At the r²SCAN+D3(BJ) level, Cu2InAlO4 (space group C2/m) (-0.5% uniaxial strain along [100]) shows a calculated smallest direct gap of 1.573 eV.

When CoCu2Se4Sn (I-42m) is measured, the volume is 22.72 Å³/atom (diffraction). At the PBEsol level, stannite CoCu2Se4Sn shows a V/N of 21.9 Å³ per atom.